First-principles data

Q: What does HSEsol give for substitutional Ni on the Zn site (next to 4 Ir and 4 Zn) in TaIrZn2 (F-43m) (1 of 16 replaced) (remark: doubtful: a hybrid seldom loses a moment, so this one has probably kept a false state from its start)?
A: The calculated widest gap near the Fermi level is 0.323 eV, the calculated gap between filled and empty levels is 0.000 eV, the net spin moment of the cell is 0.000 μB and the largest spin moment on one atom is 0.000 μB.

Task: estimate the PBE0 result for S substituting for As (next to 1 Al and 3 Ga) in GaAl5As3Sb3 (P3m1) (1 in 12).
Answer: calculated widest gap near the Fermi level 0.292 eV and calculated gap between filled and empty levels 0.000 eV

Q: What does TM give for In3Al2N5 (R-3m)?
A: The calculated widest gap near the Fermi level is 1.490 eV and the calculated gap between filled and empty levels is 1.490 eV.
Experiment gives Al0.40In0.60N (alloy, P63mc) an optical gap of 2.3 eV (film, 298 K, apparent gap, high residual carrier concentration, optical transmittance).

Task: estimate the PBEsol result for high-pressure hexagonal lithium carbonate.
Answer: calculated widest gap near the Fermi level 3.714 eV and calculated gap between filled and empty levels 3.714 eV
Experiment gives Li2CO3 (C2/c) an optical gap of 7.5 eV (roughly, between 7.1 and 7.6 eV by the onset's assumed shape, at 295 K, by reflection electron energy loss spectroscopy).

Task: estimate the HSE06 result for a neutral O interstitial in Ba2VPO7 (Cm) (33-atom cell).
Answer: calculated widest gap near the Fermi level 4.670 eV and calculated gap between filled and empty levels 4.670 eV

Q: What does PBE0 give for AlB2As3 (P3m1)?
A: The calculated widest gap near the Fermi level is 1.549 eV and the calculated gap between filled and empty levels is 1.549 eV.

Q: What does r2SCAN give for substitutional Sb on the As site in Tl2CuAsO4 (P2_1) (1 of 4 replaced)?
A: The calculated widest gap near the Fermi level is 1.775 eV and the calculated gap between filled and empty levels is 1.775 eV.

Q: What does AM05 give for substitutional Al on the Cu site in CuCNS (P6_3mc) (1 of 18 replaced)?
A: The calculated widest gap near the Fermi level is 0.968 eV and the calculated gap between filled and empty levels is 0.000 eV.
As measured, undoped CuCNS (P63mc) has a band gap of 3.6 eV.

Task: estimate the N12 result for substitutional Se on the Te site (site 2 of 2) in BaSrAg2Te2F2 (P4mm) (1 of 8 replaced).
Answer: calculated widest gap near the Fermi level 1.289 eV and calculated gap between filled and empty levels 1.289 eV

Task: estimate the PBEsol result for substitutional Pb on the In site (site 2 of 2) in Sc3In2AlN6 (Amm2) (8.33% Pb doping).
Answer: calculated widest gap near the Fermi level 0.897 eV and calculated gap between filled and empty levels 0.000 eV

Task: estimate the HSE06 result for a neutral O vacancy in TlSbO3 (R-3) (30-atom cell).
Answer: calculated widest gap near the Fermi level 2.304 eV and calculated gap between filled and empty levels 2.304 eV

Q: What does revPBE0 give for B20 RuGe (P213) (remark: doubtful)?
A: The calculated widest gap near the Fermi level is 1.434 eV and the calculated gap between filled and empty levels is 1.434 eV.
In experiments on it, the band gap is 0.15 eV (B20 cubic, ceramic, electrical resistivity).

Task: estimate the HSE06 result for a neutral S vacancy (next to 3 Cr and 1 In) in AuInCr4S8 (F-43m) (28-atom cell).
Answer: calculated widest gap near the Fermi level 1.141 eV, calculated gap between filled and empty levels 1.141 eV, net spin moment of the cell 24 μB and largest spin moment on one atom 3.055 μB

Task: estimate the DSH result for Se substituting for S (next to 1 Ag, 3 Ba and 2 Bi) in Ba2Ag5BiS6 (C2/m) (1 in 18).
Answer: calculated widest gap near the Fermi level 2.542 eV and calculated gap between filled and empty levels 2.542 eV

Q: What does r²SCAN+D3(BJ) give for substitutional In on the Ti site in HfZr2TiS8 (P3m1) (1 of 4 replaced)?
A: The calculated widest gap near the Fermi level is 0.650 eV and the calculated gap between filled and empty levels is 0.000 eV.

Q: What does r²SCAN+rVV10+SOC give for substitutional Tl on the In site in InGaAlP3 (P2_1) (1 of 8 replaced)?
A: The calculated widest gap near the Fermi level is 1.614 eV and the calculated gap between filled and empty levels is 1.614 eV.

Q: What does DD-r²SCANH give for CsVN2 (Fd-3m)?
A: The calculated widest gap near the Fermi level is 0.953 eV and the calculated gap between filled and empty levels is 0.953 eV.

Q: What does HISS give for Cu2MnSiSe4 (Pmn2_1)?
A: The calculated widest gap near the Fermi level is 2.361 eV, the calculated gap between filled and empty levels is 2.361 eV and the largest spin moment on one atom is 4.566 μB.

Task: estimate the r2SCAN result for Cs substituting for Ba in BaC2 (C2/c) (12.5% Cs).
Answer: calculated widest gap near the Fermi level 2.524 eV and calculated gap between filled and empty levels 0.000 eV

Q: What does HSE06 give for a neutral V-on-Cu antisite (2-fold site) in BaH2Cu3V2O10 (C2/m) (36-atom cell) (remark: not the ground state; doubtful)?
A: The calculated widest gap near the Fermi level is 1.919 eV.

Task: estimate the r²SCAN0 result for 2H-WSe2 (P63/mmc).
Answer: calculated widest gap near the Fermi level 2.178 eV and calculated gap between filled and empty levels 2.178 eV
Experiment gives WSe2 (P63/mmc) a band gap of 1.2 eV (layer-type).

Q: What does LDA give for substitutional Ge on the In site in InGa2AlP4 (Pmm2) (1 of 4 replaced)?
A: The calculated widest gap near the Fermi level is 0.948 eV and the calculated gap between filled and empty levels is 0.000 eV.

Q: What does HSE06 give for a neutral Hg-on-Mg antisite in MgCd2HgTe4 (I-42m) (40-atom cell)?
A: The calculated widest gap near the Fermi level is 1.332 eV and the calculated gap between filled and empty levels is 1.332 eV.

Task: estimate the HSE06 result for substitutional Ge on the As site in Sr2As (I4/mmm) (1 of 10 replaced).
Answer: calculated widest gap near the Fermi level 0.280 eV, calculated gap between filled and empty levels 0.000 eV, net spin moment of the cell 1 μB and largest spin moment on one atom 0.027 μB

Task: estimate the DD-r²SCANH result for substitutional P on the O site (next to 1 W) in hexagonal tungsten(VI) oxide (P6_3/mcm) (1 of 18 replaced) (remark: doubtful).
Answer: calculated widest gap near the Fermi level 1.555 eV
In experiments on undoped WO3 (phase not stated), the band gap is 2.7 eV (indirect, approximate).

Task: estimate the HSE06 result for substitutional Cl on the Se site (3-fold site) in RbTlCdSe2 (C2/m) (1 of 12 replaced).
Answer: calculated widest gap near the Fermi level 1.959 eV and calculated gap between filled and empty levels 0.000 eV

Task: estimate the HSE06 result for substitutional S on the Te site in Cd2SeTe (P3m1) (1 of 9 replaced).
Answer: calculated widest gap near the Fermi level 1.140 eV and calculated gap between filled and empty levels 1.140 eV

Task: estimate the HSE06 result for substitutional In on the Zn site in Mg2ZnAs2 (P3m1) (1 of 6 replaced).
Answer: calculated widest gap near the Fermi level 0.932 eV and calculated gap between filled and empty levels 0.000 eV

Task: estimate the HSE03 result for neutral Mn on the Te site (6-fold site) in BaCaMnTe3 (Cmcm) (36-atom supercell) (remark: not the ground state).
Answer: calculated widest gap near the Fermi level 0.860 eV, calculated gap between filled and empty levels 0.646 eV, net spin moment of the cell 33 μB and largest spin moment on one atom 4.562 μB

Q: What does DSH give for substitutional Ge on the P site (site 4 of 4) in In2GaP3 (Pmm2) (1 of 12 replaced) (remark: doubtful)?
A: The calculated widest gap near the Fermi level is 0.565 eV, the net spin moment of the cell is 0.000 μB and the largest spin moment on one atom is 0.000 μB.

Task: estimate the HSE06 result for Rb2InBiI6 (R3).
Answer: calculated widest gap near the Fermi level 1.791 eV and calculated gap between filled and empty levels 1.791 eV

Task: estimate the PBEsol result for neutral Li in an interstitial position in monoclinic lutetia (C2/m) (30-atom supercell).
Answer: calculated widest gap near the Fermi level 3.657 eV and calculated gap between filled and empty levels 0.000 eV
In experiments on undoped Lu2O3 (Ia-3), the band gap is 5.5 eV (optical edge).